| Crystal | Space group | expt. | Functional | Remark | Atomic volume [Å3/atom] |
|---|---|---|---|---|---|
| Nb$_{2}$Se | C2/m | volume = 18.51 Å³/atom (diffraction) | r2SCAN | - | 19 |
| Bi$_{2}$SbTe$_{4}$ | Imma | - | r2SCAN | - | 35 |
| SiSSe | P2$_{1}$/c | - | rVV10 | - | 25 |
| GdY$_{2}$Zn$_{6}$Al$_{6}$ | Fmmm | - | HSE06 | - | 19 |
| YSeS | P1 | - | r2SCAN+D3(BJ)-ATM | - | 24 |
| lead monoselenide (PbSe) | P6$_{3}$/mmc | PbSe (Fm-3m): volume = 28.71 Å³/atom (diffraction) | PBEsol | - | 28 |
| Zr4Ir4Cu4AlGa3 | P-43m | - | r2SCAN | - | 16 |
| MgCd$_{2}$Te$_{3}$ | Cc | - | HSE06 | - | 35 |
| CsZnInP$_{2}$ | C2/m | - | PBEsol | - | 27 |
| LaCoGe2Si | Fmm2 | - | HSE06 | - | 18 |
| nickel sulphide (NiS) | P4$_{2}$/mmc | NiS (R3m): volume = 13.96 Å³/atom (diffraction) | r2SCAN | - | 16 |
| Zr$_{2}$SnGe | Pmc2$_{1}$ | - | PBEsol | - | 20 |
| K2MgSnS4 | I-42m | - | PBE0-1/3 | - | 25 |
| Cr$_{2}$Rh$_{3}$Pt$_{4}$ | C2/m | - | r2SCAN | not the ground state; doubtful | 14 |
| Sr$_{2}$CuAsO | P2$_{1}$/m | - | r2SCAN+rVV10 | - | 21 |
| BaAg2Al | R-3m | - | MACE-MPA-0 (machine-learned potential) | - | 28 |
| K$_{2}$SBr$_{5}$Cl | I4mm | - | HSE06 | - | 31 |
| chalcopyrite magnesium silicon nitride | I$\bar{4}$2d | - | r2SCAN | - | 11 |
| Sc$_{8}$Se$_{6}$TeS$_{5}$ | P2/m | - | MACE-MPA-0+D3(BJ) (machine-learned potential) | - | 22 |
| Ni$_{2}$ZnPb$_{4}$ | C2/m | - | r2SCAN+rVV10 | - | 21 |
| Ca3Pt3NiPd2Ge6 | F222 | - | MACE-MPA-0 (machine-learned potential) | - | 19 |
| TeSe$_{2}$ | C2/m | - | PET-MAD-S 1.6+D3(BJ) (machine-learned potential) | - | 28 |
| SrAuO$_{2}$ | R$\bar{3}$m | - | HSE06 | - | 20 |
| Co$_{3}$PtNi$_{2}$ | P3m1 | - | r2SCAN | - | 12 |
| Sr2HfZrO6 | P4/m | - | r2SCAN | - | 14 |
| SrZrAs$_{2}$O$_{8}$ | C2/m | - | r2SCAN | - | 15 |
| Y2CoRh3B4C2 | C222 | - | r2SCAN | - | 12 |
| Co$_{2}$Pd$_{2}$Ni$_{5}$ | C2/m | - | PBEsol | - | 11 |
| SrRh$_{2}$Sn$_{2}$ | I4/mmm | - | PET-OMat-S (machine-learned potential) | - | 23 |
| RuRh4 | I4/m | - | r2SCAN | - | 14 |
| LiAg$_{3}$Cu$_{2}$P$_{2}$S$_{8}$ | C2 | - | PET-OMat-S+D3(BJ) (machine-learned potential) | - | 19 |
| PbSbO2Cl | Cmcm | volume = 18.69 Å³/atom (diffraction) | LDA | - | 18 |